DFT results

Pb2SSe [R-3m], at 2 GPa by HSE06@PBE (remark: doubtful: the step to a band edge, which was taken from another method's bands, may not hold here) => calculated bandgap energy 0.64 eV [measured: PbS0.5Se0.5 (alloy, Fm-3m) at ambient pressure: band gap = 0.33 eV (300 K)]
NiAg [Cmmm] by DFT (PBE) (remark: doubtful) => density of states N(E) averaged over approximately E_F ± 0.2 eV 0.997 states/eV per atom, spin polarization ratio near the Fermi energy -52.02 %
ZrAlC2 [P4/mmm] by DFT (PBE) => elastic-constant Debye temperature T_D 665.7 K
Si8C7Ge [Pm], +2.4% uniaxial strain along [001] by DFT (PBE) => density of states N(E) averaged over approximately E_F ± 0.4 eV 0.080 states/eV per atom, strain energy per atom 7.043 meV/atom, σ_uniaxial (tensile > 0) 8.383 GPa
Co9S8 [Fm-3m], +1% biaxial strain in the (001) plane by DFT (PBEsol) => density of states N(E) averaged over approximately E_F ± 0.4 eV 0.413 states/eV per atom, strain energy per atom 2.179 meV/atom, average of the two in-plane principal stresses (tension taken as positive) 2.763 GPa
ReMo2 [Fmmm], -1% biaxial strain in the (001) plane by DFT (PBEsol) => a-axis length 3.070 Å, lattice parameter b 4.363 Å, cell length c 13.35 Å, mass per unit volume 14.05 g/cc, average nearest-neighbor distance 2.667 Å, d_min(Mo–first shell) 2.667 Å
PbHfCSn [P3m1] by r²SCAN+rVV10 => density of states N(E) averaged over approximately E_F ± 0.4 eV 0.371 states/eV per atom
Hf4C3N [R-3m] by DFT (PBE) => a-axis length 3.272 Å, cell length c 31.98 Å, mass per unit volume 12.83 g/cc, average nearest-neighbor distance 2.286 Å, d_min(C–first shell) 2.261 Å, first-shell C bond distance (max.) 2.352 Å
SnSi2O6 [C2], +1.5% biaxial strain in the (001) plane by mBJ => calculated bandgap energy 5.65 eV
tantalum(V) oxide [Cmmm], at 2.5 GPa by DFT (PBE) => atomic volume 14.0 Å³/atom [measured: Ta2O5 (Pmmm) at ambient pressure: volume = 12.73 Å³/atom (diffraction)]
anatase titanium(IV) oxide [I4_1/amd] by MACE-MPA-0 (machine-learned potential) => energy difference ΔE with respect to the Pbca phase -14.72 meV/atom
NiPdPt2Si4 [Pm], +1% biaxial strain in the (001) plane by DFT (PBEsol) => density of states N(E) averaged over approximately E_F ± 0.2 eV 0.251 states/eV per atom, strain energy per atom 2.324 meV/atom, average of the two in-plane principal stresses (tension taken as positive) 2.721 GPa
dicopper selenide [Pn-3m], at 3 GPa by DFT (PBE) => atomic volume 23.0 Å³/atom [measured: Cu2Se (F-43m) at ambient pressure: volume = 16.60 Å³/atom (diffraction)]
tin(II) oxide [Cmc2_1] by rev-vdW-DF2 => calculated minimum direct band gap 1.670 eV [measured: SnO (P4/nmm): smallest direct gap = 2.5 eV]
Zn3CdMg2Se6 [P3m1], -0.5% biaxial strain in the (11-20) plane by WC => atomic volume 25.0 Å³/atom
Ir2GdKS6 [P4/mmm] by DFT (PBE) => atomic volume 20.5 Å³/atom
Mn2IrBa3O9 [R3m] by RPBE (remark: doubtful) => density of states N(E) averaged over approximately E_F ± 0.4 eV 0.309 states/eV per atom, spin polarization ratio near the Fermi energy -39.36 %
Bi4Mn2MgCa [Pmm2] by DFT (PBEsol) => atomic volume 24.9 Å³/atom
Li2GaVO4 [C2/m] by PET-OMat-S (machine-learned potential) => lowest zone-centre optic mode frequency (negative when imaginary) 164.9 cm^-1
thallous chloride [Cmcm], +0.5% biaxial strain in the (100) plane by DFT (PBE) => harmonic mean of the directional hole effective masses 0.467 m_0 [measured: unstrained TlCl (phase not stated): hole mass = 0.58 m_e (longitudinal, polaron mass, 100 ellipsoid, at 5 K or lower, cyclotron resonance)]
Ge2BiGaS5 [P3m1] by rev-vdW-DF2 => a-axis length 3.800 Å, cell length c 15.27 Å, mass per unit volume 5.080 g/cc, average nearest-neighbor distance 2.626 Å, d_min(S–first shell) 2.437 Å, first-shell S bond distance (max.) 2.974 Å
gallium mononitride [P6_3/mmc] by GW (G0W0@PBEsol) => calculated minimum direct band gap 2.862 eV [measured: GaN (P63mc): band gap = 3.36 eV (300 K, direct)]
ordered PbSn0.5Ge0.5 [P-4m2] by DFT-LDA => atomic volume 32.1 Å³/atom
ordered Mg0.25Zn0.75O [P3m1] by vdW-DF-C09 => harmonic mean of the directional hole effective masses 0.808 m_0